Computed values

compound	symmetry	theory	remark	volume [Å³ per atom]	experimental value
orthorhombic Al3 Co1 Ni3	Imm2	EAM (force field)	doubtful: it relaxed to a cell whose proportions differ from the given one's by over 8%	13.4	-
half-Heusler ErAuSn	-	PBEsol+U	-	23.9	volume = 24.02 Å³/atom (diffraction)
hexagonal Ir1 La1 Sn1	P-62m	GGA-PBEsol	-	22.4	-
trigonal Ga2 Ge1 O6 Si1	P31m	GGA-PBEsol	-	12.1	-
triclinic Cd3 Mg4 S8 Zn1	P1	PET-OMat-S (machine-learned potential)	-	23.8	-
orthorhombic B4 Fe5 Ni3	Amm2	MACE-MPA-0 (machine-learned potential)	-	8.9	-
Li2SiS3	Cmc21	r²SCAN	-	19.7	-
monoclinic Ag1 Ba1 Sb1 Se3	P21/m	PET-OMat-S+D3(BJ) (machine-learned potential)	-	27.1	-
hexagonal Cu1 Lu1 Si1	P63/mmc	r²SCAN	-	17.4	volume = 17.33 Å³/atom (diffraction)
tetragonal Ag1 N4 Na1 Ta2	I-4	GGA-PBEsol	-	14.8	-
orthorhombic Al5 As3 In1 P2 Sb1	Pmm2	r²SCAN	-	23.9	-
Ba3La6Co2Cu	P-31m	HISS	-	39.6	-
calcite-type indium borate	-	r²SCAN	-	10.5	volume = 10.36 Å³/atom (296 K, diffraction)
triclinic Al2 Bi3 Ga4 P1 Sb2	P1	PET-OMat-S (machine-learned potential)	-	30.0	-
Sr2ZnSb2	Cmc21	r²SCAN	-	32.4	-
tetragonal Cu1 Ta1 Ti1	P4/nmm	MACE-MPA-0 (machine-learned potential)	-	15.7	-
trigonal Cu1 Zn6 Zr2	P-3m1	r²SCAN	-	15.6	-
Rh2SnPb3	Fmm2	r²SCAN	-	21.6	-
rhombohedral Bi2 Cs3 K2 Li1	R-3m	rev-vdW-DF2	-	44.8	-
monoclinic Al3 Ga7	C2/m	r²SCAN	-	17.1	-
Ta3NbMn2In2	I4/mmm	GGA-PBEsol	-	16.6	-
monoclinic Cd1 Cu2 Ge1 Se1 Te3	Cm	HSE	-	27.4	-
K2PbGe2Se4	C2/m	r²SCAN	-	28.3	-
monoclinic Ag2 Au1 Cu3 I8	C2	r²SCAN	-	33.3	-
tetragonal Al1 Te1 Zr1	P4/nmm	MACE-MPA-0 (machine-learned potential)	doubtful: it relaxed to a cell whose proportions differ from the given one's by over 8%	22.1	-
monoclinic Sn2 Sr1 Zn2	P21/m	PET-OMat-S (machine-learned potential)	-	25.0	-
orthorhombic Co3 Ir1 Ti2	Pmn21	MACE-MPA-0 (machine-learned potential)	doubtful: it relaxed to a cell whose proportions differ from the given one's by over 8%	12.7	-
orthorhombic Ga2 N1 P1	Pmc21	PET-OMAD-S (machine-learned potential)	-	15.3	-
VNiGa	P63/mmc	MACE-MPA-0 (machine-learned potential)	-	12.7	-
tetragonal Ca2 La1 Pt2	I4/mmm	SevenNet-l3i5 (machine-learned potential)	-	26.0	-
tetragonal Ca1 Ge2 Pt1 Zn1	I-4m2	r²SCAN+SOC	-	18.5	-
monoclinic Fe2 H2 Ti1 Zr1	C2/m	PET-OMat-S (machine-learned potential)	-	10.4	-